crystal; space group; case; theory; remark; result; experiment
tetragonal La3Th2As5; I4/mmm, No. 139; -; r²SCAN+rVV10; -; average volume per atom 28 Å³/atom; -
tetragonal SrCu2SiTe4; I-42m, No. 121; -; HSE06+D3; -; theoretical energy gap 0.3 eV; -
cubic MgMo2O4; Fd-3m, No. 227; -; r²SCAN+U; -; average volume per atom 12 Å³/atom; -
orthorhombic HfGeS3; Pnma, No. 62; -; DFT-r2SCAN; -; E_form -1.2 eV/atom; -
cubic Li2PdSn; F-43m, No. 216; -; r²SCAN, for the best-conducting or the mean polarisation; above a zero of ε1 at 2.80 eV that is too damped to count; lowest plasmon energy ħω_p (highest-conductivity or averaged polarization) 13.09 eV; -
monoclinic MnV5O12; P2/c, No. 13; -; r²SCAN+U; -; lowest zone-center optical phonon frequency -219 cm⁻¹; -
monoclinic FeCo2Ni3Pt3; C2, No. 5; -; DFT-PBEsol; -; "electrical resistivity due to phonon scattering at 300 K along the least resistive direction 3.64 μΩ-cm; average transport spin polarization P (phonon scattering only) 93 %; unsigned mean current spin polarisation with phonon scattering alone 93 %; phonon-limited current spin polarization P, maximized over direction 94 %"; -
orthorhombic ZnSb2; Pna2_1, No. 33; -; perturbation theory (r²SCAN); -; high-frequency dielectric constant used as input to AMSET 12.8; -
calcite-type AlBO3; -; temperature: 300; Boltzmann equation in r²SCAN; -; "BTE-calculated mean phonon thermal conductivity κ_ph at 300 K using the r²SCAN functional 44.30 W m⁻¹ K⁻¹; lattice thermal conductivity along the least conductive direction at 300 K (BTE, r2SCAN) 42.52 W m⁻¹ K⁻¹; ratio of largest to smallest principal lattice thermal conductivity at 300 K from the phonon Boltzmann equation at the r²SCAN level 1.06; mean phonon Γ/ω at 300 K (r2SCAN BTE) 0.55 %; fractional contribution of intermode tunnelling to κ_ph at T = 300 K from the phonon Boltzmann equation in r2SCAN 1.04 %"; -
rhombohedral LiBC; R3m, No. 160; -; vdW-DF3-opt2; -; average volume per atom 8 Å³/atom; -
hexagonal ScIn5S9; P6_3cm, No. 185; -; r²SCAN+rVV10; -; net magnetization 0.0 μB per atom; -
tetragonal CoGa2; P4/mmm, No. 123; -; DFT-r2SCAN; the magnetic order is undecided; net magnetization 0.0 μB per atom; -
orthorhombic BPH6 (101) surface; Pmn2_1, No. 31; -; r²SCAN+rVV10; may be polar; surface energy σ 0.3 J/m^2; -
monoclinic AcAlN2; P2_1/c, No. 14; -; DFT-HSE06; -; theoretical energy gap 3.6 eV; -
cubic MgRhTe; F-43m, No. 216; -; r²SCAN+rVV10; with spin-orbit coupling; energy relative to the most stable decomposition products 102 meV per atom; -
trigonal SrBi2SnS5; P3m1, No. 156; -; DFT-r2SCAN; -; average volume per atom 27 Å³/atom; -
hexagonal LiHfS2; P6_3/mmc, No. 194; wavelength: 633, thickness: 10; r²SCAN, for the best-conducting or the mean polarisation; -; lowest plasmon energy ħω_p (highest-conductivity or averaged polarization) 1.25 eV; -
HfTi4Mo3; R-3m; (01-18) surface; DFT-r2SCAN; -; surface energy σ 2.2 J/m^2; -
rhombohedral AlRe3O12; R3c, No. 161; -; r²SCANh; -; E_form -1.9 eV/atom; -
tetragonal Al2MoO6; P4_2/mnm, No. 136; -; DFT-r2SCAN; -; "modulus of rigidity 136 GPa; modulus of elasticity 341 GPa"; -
tetragonal Mn2FeCo2; I4/mmm, No. 139; -; DFT-r2SCAN; -; net magnetization 0.0 μB per atom; -
Na4NiPtO4; Pmmm; -; DFT-r2SCAN; -; average volume per atom 13 Å³/atom; -
tetragonal scheelite BiVO4; I41/a; -; DFT-r2SCAN; -; electronic contribution to the dielectric constant from r2SCAN 6.46; -
Li7NbO6; R3; -; Boltzmann equation in the hybrid HSE06; -; "κ_C/(κ_P + κ_C) at 300 K (phonon BTE, HSE06) 24.31 %; κ_ph anisotropy ratio (max/min, 300 K, HSE06-BTE) 1.38; lowest directional lattice thermal conductivity at 300 K from the Boltzmann transport equation with HSE06 3.05 W m⁻¹ K⁻¹; mean fractional phonon linewidth ⟨Γ/ω⟩ at T = 300 K from HSE06 5.3 %; average κ_L at 300 K (HSE06, BTE) 3.44 W m⁻¹ K⁻¹"; -
monoclinic Rb3Ca2VMo2O12; C2/c, No. 15; -; an optimally tuned hybrid (PBE-based); -; "short-range HFX fraction α_SR (tuned) 28.6 %; spread of the WF selected for tuning 4.45 Å²"; -
SnS2; I-42d; -; HSE06+D3; -; theoretical energy gap 2.8 eV; SnS2 (P-3m1): band gap 2.14 eV (300 K, optical absorption)
TlCuHfS3; Cmcm; (010) surface; DFT-r2SCAN; -; surface energy σ 0.2 J/m^2; -
hexagonal Ta3Te4; P6_3/m, No. 176; element: Tl; rev-vdW-DF2; -; "average binding energy E_b of Tl inserted into the lattice voids 0.15 eV; volume expansion upon Tl insertion 1.1 %; thallium uptake in atoms per formula unit 0.5; ΔE vs. competing phases (Tl-filled host) 56 meV per atom"; -
B2 ScIr; -; -; DFT-PBEsol; -; average volume per atom 16 Å³/atom; volume 16.48 Å³/atom (diffraction)
orthorhombic BaBe8As2P4; Immm, No. 71; temperature: 300; Boltzmann equation in r²SCAN+rVV10; -; "average frequency-normalised phonon broadening at 300 K from r2SCAN including dispersion interactions 1.4 %; fractional contribution of intermode tunnelling to κ_ph at T = 300 K from the phonon Boltzmann equation in r2SCAN 3.09 %"; -
hexagonal AgCl; P6_3/mmc, No. 194; -; DFT-r2SCAN; -; "modulus of rigidity 6 GPa; modulus of elasticity 17 GPa"; AgCl (Fm-3m): shear modulus 7.1 GPa, Young's modulus 20 GPa
rhombohedral Tl3AsS3 (11-23) surface; R3m, No. 160; -; r²SCAN+rVV10; -; surface energy σ 0.3 J/m^2; -